DFT results

stannous sulfide (SnS) (P213, cubic); r²SCAN+rVV10; shear modulus: 8 GPa; Young modulus: 22 GPa; vs observed: SnS (Pnma): shear modulus = 23.1 GPa (at room temperature, from the speeds of sound, on a sintered polycrystal), Young's modulus = 39.6 GPa (ultrasonic pulse echo)